compound & space group & case & measured & theory & volume [Å³ per atom] \\
\hline
TiHfSi & P6$_{3}$/mmc, #194 & - & - & GGA-PBEsol & 16.2 \\
YReRh$_{2}$Si$_{2}$ & Cmmm, #65 & - & - & GGA-PBE & 16.4 \\
Au (gold) & - & - & volume 16.88 Å³/atom (293 K, diffraction) & r²SCAN & 17.6 \\
H$_{12}$CuSnN$_{2}$O$_{6}$ & P-1, #2 & - & volume 7.88 Å³/atom (diffraction) & rev-vdW-DF2 & 7.7 \\
ScIn$_{3}$O$_{6}$ & R3, #146 & - & - & GGA-PBE & 13.0 \\
Pb6W2O10Br3Cl & Amm2 & -1% uniaxial strain along [001] & - & GGA-PBE & 20.0 \\
SnGeSi$_{2}$O$_{8}$ & P2/m, #10 & +3% uniaxial strain along [010] & - & SevenNet-0 (machine-learned potential) & 9.6 \\
Sn$_{3}$N$_{4}$ (tin nitride) & P31c, #159 & - & - & GGA-PBEsol & 16.9 \\
In$_{3}$AlN$_{4}$ & Pm, #6 & - & - & LAK & 14.6 \\
TaMoAs2Cl2 & P-6m2 & - & - & PBE+D3(BJ) & 18.5 \\
GeSi$_{6}$C$_{7}$ & R3m, #160 & - & - & SevenNet-0 (machine-learned potential) & 10.7 \\
WNbS$_{3}$Se & P3m1, #156 & - & - & GFN1-xTB (tight binding) & 17.1 \\